Computed values

According to DFT (PBE), tetragonal CsFe2P2 in I4/mmm, tetragonal has an E_form of -0.52 eV per atom.
According to DFT (r2SCAN), rhombohedral NaW2N3 in R3m, rhombohedral has an E_form of -0.65 eV per atom.
At the DFT (r2SCAN) level, orthorhombic NaCaBN2 in Cmcm, orthorhombic shows an E_form of -1.09 eV per atom.
When BiCl3 (phase not stated) is measured, the formation enthalpy is -379.02 kJ/mol, or -0.98207 eV/atom (298.15 K). According to r2SCAN+D4, BiCl3 in R-3 has an E_form of -1.19 eV per atom.
At the DFT (r2SCAN) level, orthorhombic Co2InSe4 in Pmn21, orthorhombic shows an E_form of -0.35 eV per atom.
At the r2SCAN+U level, tetragonal Li3ZnF5 in I41, tetragonal (spin polarisation off) shows an E_form of -2.93 eV per atom.
At the r2SCAN+U+rVV10 level, tetragonal W2Cl7 in P42/mmc, tetragonal shows an E_form of -0.96 eV per atom.
According to DFT (PBE), monoclinic ScSbO4 in P21/c, monoclinic has an E_form of -2.28 eV per atom.
According to DFT (r2SCAN), TiTaO4 in P2/c has an E_form of -3.14 eV per atom.
At the DFT (r2SCAN) level, ZnPS3 in I41 shows an E_form of -0.44 eV per atom.
According to DFT (PBE), cubic Ta2Ir6B in Fm-3m, cubic has an E_form of -0.54 eV per atom.
According to DFT (r2SCAN), Ni2CoO2(BO3) in P2/m has an E_form of -1.63 eV per atom.
According to HSEsol, hexagonal BaPb2F6 in P-62m, hexagonal has an E_form of -2.90 eV per atom.
Measurements on HfNi3 (P63/mmc) find a formation enthalpy of -200 kJ/mol. According to DFT (r2SCAN), cubic HfNi3 in Pm-3m, cubic has an E_form of -0.47 eV per atom.
According to DFT (r2SCAN), hexagonal LuZnIn in P63mc, hexagonal has an E_form of -0.50 eV per atom.
According to DFT (PBE), cubic KIrCd3 in Pm-3m, cubic has an E_form of -0.03 eV per atom.
At the DFT (PBE) level, monoclinic TaSbO4 in C2/c, monoclinic shows an E_form of -2.22 eV per atom.
According to DFT (r2SCAN), α-LiBi has an E_form of -0.41 eV per atom.
According to hybrid DFT (HSE06), monoclinic HgTaNbO6 in Pc, monoclinic has an E_form of -2.25 eV per atom.
According to r2SCAN+U, VReCl6 in Pnnm has an E_form of -1.09 eV per atom.
At the r2SCAN+rVV10 level, orthorhombic Gd3SiSe2 in Immm, orthorhombic shows an E_form of -1.73 eV per atom.
According to DFT (PBEsol), CrBe4Al in P63mc has an E_form of -0.11 eV per atom.
At the DFT (PBE) level, MnRuAs in P-62m shows an E_form of -0.17 eV per atom.
At the DFT (PBE) level, GaSCl in P-421m shows an E_form of -0.89 eV per atom.